Calculated properties

Q: What does PBE give for Co₂Pd(11-20) (P-3m1) (6.6-Å-thick slab)?
A: The mean distance to the closest neighbouring atom is 2.422 Å, the distance between the top and bottom atomic planes of the slab is 5.535 Å and the shortest interatomic contact is 2.329 Å.

Q: What does r²SCAN give for M'-YTaO4 (P2/c)?
A: The unit-cell parameter a is 5.121 Å, the length of lattice vector b is 5.466 Å, the lattice constant c is 5.310 Å and the conventional unit cell angle β is 96.44 deg.
Experiment gives it a = 5.109, c = 5.296 Å (powder, synchrotron X-ray diffraction, on the paper's own axes).

Task: estimate the PBE result for ordered Ga₀.₅Al₀.₅N (P3m1).
Answer: calculated energy gap 2.98 eV

Q: What does r²SCAN give for an oxygen-on-nitrogen substitution (O_N) (site 2 of 4) in Ga₅AlN₄As₂ (P3m1) (on 1 of 12 sublattice sites)?
A: The unit-cell parameter a is 3.457 Å, the lattice constant c is 17.19 Å, the average distance from the dopant site to its 4 nearest neighbors is 2.118 Å and the change in average atomic volume is 1.060 %.

Task: estimate the PBE result for WPN (P3m1).
Answer: atomic volume 12.4 Å^3/atom

Q: What does PET-OMat-S (machine-learned potential) give for a neutral tin vacancy defect (Vac_Sn) in zinc tin arsenide (P3m1) (36-atom supercell, elemental reference states)?
A: The defect formation enthalpy ΔH_f is 2.76 eV.

Q: What does PBE+D3(BJ) give for a 2D form of BiSbSeTe₂ (P2/m) (1 monolayer)?
A: The effective mass of electrons is 0.10 m₀.

Task: estimate the LDA result for HfSTe (P-1).
Answer: near-Fermi-level density of states (DOS, window half-width ≈ 0.4 eV) 0.123 states/eV per atom

Q: What does rev-vdW-DF2 give for Ge substituting for Ga in GaAl2 (P-3m1) (1 in 9) (remark: doubtful: it includes the strain energy of another functional's geometry)?
A: The substitution energy is 0.23 eV.

Task: estimate the LDA result for PdAu₂(001) (I4/mmm) (5.9-Å-thick slab).
Answer: calculated energy gap 0.00 eV

Task: estimate the MACE-MPA-0 (machine-learned potential) result for ordered Hf₀.₅Zr₀.₅O₂(100) (Pmmn) (3.6-Å-thick slab).
Answer: surface energy per unit area 0.82 J/m2

Task: estimate the PBE result for the (11-20) surface of rhombohedral LaAlO3 (R-3c) (10.8 Å film).
Answer: calculated min. direct gap 3.821 eV
As measured, bulk LaAlO3 (perovskite, R-3c) has a band gap of 5.6 eV.